We ran HSE06 with spin-orbit coupling on MgSb2Po2I4 (P3m1) and found that its Rashba spin-orbit coupling parameter at the top of the valence band in HSE06 is 3.78 eV Å, its HSE06 overall share of conduction-band-edge spins along a single axis is 50 %, its offset of the smallest direct gap above the band gap from the HSE06 hybrid functional with spin-orbit interaction is 0.01 eV, its overall uniaxial spin fraction at the valence band maximum in HSE06 is 50 % and its valley splitting at the valence band maximum (HSE06) is 0.000 meV.
We ran DFT-r2SCAN on LiLuZnF$_{6}$ (P312, #149) and found that its ε$_{inf}$ is 2.28, its minimum optical phonon frequency at q = 0 is 116 cm-1 and its highest zone-centre vibrational frequency including the LO shift is 536 cm-1.
When Cs$_{2}$Ca(TeO$_{3}$)$_{2}$ (R$\bar{3}$m, #166) is calculated with r2SCAN+rVV10, the volume is 20.4 Å³/atom.
When Pb$_{6}$B$_{10}$O$_{21}$ (P$\bar{1}$, #2) is calculated with G0W0@r2SCAN (with r2SCAN's spin-orbit coupling added), the calculated min. direct gap (G0W0, incl. SOC) is 5.54 eV and the calculated E$_{g}$,dir − E$_{g}$ (G0W0+SOC) is 0.43 eV.
We ran r2SCAN+rVV10 on BaY$_{2}$Te$_{4}$ (Pnma, #62) and found that its net magnetization is 0.00 μ_B/atom.
When Sc$_{3}$Sb (Pm$\bar{3}$m, #221) is calculated with DFT-r2SCAN, the net magnetization is 0.80 μ_B/atom.
When PdSe2 (C2/c) is calculated with r2SCAN+rVV10, the volume is 20.4 Å³/atom. When PdSe2 (Pbca) is measured, the volume is 21.20 Å³/atom (diffraction).
We ran r2SCAN+rVV10 on LiAuTe (F-43m) and found that its formation energy per atom is -0.48 eV per atom.
When K$_{2}$NiCl$_{6}$ (Fm$\bar{3}$m, #225) (start: r²SCAN) is calculated with derived from G0W0@r2SCAN, the calculated absolute difference between the G0W0 band gap and 2.3 eV is 0.04 eV.
When CaMgGe (P4/nmm, #129) (gap: HSE06, wavelength: 1064, thickness: 500) is calculated with an independent-particle absorption spectrum (r2SCAN, shifted to HSE06's gap), the calculated absorption onset relative to the band gap is 0.17 eV and the polarization anisotropy of the absorption onset is 0.80 eV.
We ran DFT-r2SCAN on KFePdO$_{4}$ (P2/m, #10) and found that its net magnetization is 0.71 μ_B/atom.
We ran r2SCAN+D3 on Y(NH2)3 (P63/m) and found that its volume is 11.3 Å³/atom.
When MnAlSi (I4mm, #107) is calculated with DFT-r2SCAN, the formation energy per atom is -0.29 eV per atom.
When KHgSnF$_{6}$ (P$\bar{1}$, #2) is calculated with DFT-r2SCAN, the mass density is 5.23 g/cc, the signed distance to the hull of all other phases (positive above) is 19 meV atom⁻¹ and the E$_{coh}$ per atom is 3.63 eV per atom.
When Ba$_{3}$Al$_{2}$Sn$_{2}$ (Immm, #71) is calculated with DFT-PBEsol, the electron-phonon resistivity at 300 K is 88.8 micro-ohm cm.
We ran r2SCAN+rVV10 on NaBaSb (P$\bar{6}$2m, #189) and found that its calculated energy gap is 1.12 eV.
When HfN (P6$_{3}$/mmc, #194) is calculated with phonons alone in r2SCAN, at 300 K, the r2SCAN electron mean free path at 300 K is 15.9 nm.
When MoAl$_{11}$ (P$\bar{3}$1m, #162) is calculated with DFT-r2SCAN, the mass density is 3.48 g/cc, the signed distance to the hull of all other phases (positive above) is 68 meV atom⁻¹, the E$_{coh}$ per atom is 3.83 eV per atom and the DOS at the Fermi level is 0.37 per eV per atom.
We ran DFT-r2SCAN on YbSiF$_{6}$ (R$\bar{3}$, #148) and found that its net magnetization is 0.00 μ_B/atom.
When Li5Ir2AlSi2 (R3m) is calculated with DFT-r2SCAN, the mass density is 6.31 g/cc, the E$_{coh}$ per atom is 4.00 eV per atom and the DOS at the Fermi level is 0.272 per eV per atom.
We ran DFT-r2SCAN on Ca$_{2}$Pd (I4/mmm, #139) and found that its net magnetization is 0.00 μ_B/atom.
We ran DFT-r2SCAN on Re$_{3}$Ir$_{4}$Cu (P$\bar{6}$m2, #187) and found that its volume is 14.1 Å³/atom.
We ran DFT-HSE06 on GaS (C2/m) and found that its calculated E$_{g}$^dir is 3.09 eV. When GaS (hexagonal layered, P63/mmc) is measured, the smallest direct gap is 3.1 eV.
We ran r2SCAN+rVV10 on MgSc$_{2}$Te$_{4}$ (R$\bar{3}$m, #166) and found that its mass density is 5.12 g/cc and its E$_{coh}$ per atom is 4.16 eV per atom.